When D03 Fe3Ga (treated as non-magnetic) is calculated with GGA-PBEsol, the calculated energy band gap is 0.0 eV.
We ran GGA-PBEsol on strontium tin titanium oxide (Sr2SnTiO6) [P4/mmm, No. 123] (input structure in space group P4mm) and found that its formation energy per atom is -2.8 eV per atom.
When SrC2N2O2 [C2/c, No. 15] is calculated with SevenNet-l3i5 (machine-learned potential), the average volume per atom is 15 Å³ per atom.
We ran SevenNet-0 (machine-learned potential) on InAlO3 [R32] (+0.75% uniaxial strain along [0001]) and found that its ΔE vs. the undeformed cell is 0.394 meV per atom and its uniaxial stress (tension positive) is 1.554 GPa.
When cesium rubidium tin fluoride (CsRbSnF6) [P3m1, No. 156] ((10-10) in-plane biaxial strain of +1%) is calculated with DFT-LDA (remark: doubtful), the hole effective mass mh* harmonically averaged over directions is 2.598 mₑ.
When ordered In0.25Ga0.75Se [P3m1, No. 156] is calculated with SevenNet-0+D3(BJ) (machine-learned potential), the shear modulus (VRH average) is 15.22 GPa, the isotropic Young's modulus in the Voigt–Reuss–Hill (VRH) scheme is 39.22 GPa, the elastic stiffness coefficient c11 is 73.98 GPa, the elastic stiffness coefficient c12 is 28.55 GPa, the elastic stiffness coefficient c13 is 11.28 GPa and the elastic stiffness coefficient c33 is 43.61 GPa.
Experimentally, BP (F-43m) has a smallest direct gap of 4.25 eV (film, photo- and electroreflectance). When zinc-blende BP [F-43m] is calculated with GLLB-SC, the calculated direct band gap is 4.103 eV.
When In2Al5PAs6 [Cm] (+5.4% shear strain between [100] and [010]) is calculated with GGA-PBE, the hole effective mass mh* harmonically averaged over directions is 0.186 mₑ, the ΔE vs. the undeformed cell is 6.457 meV per atom and the shearing stress is 1.552 GPa.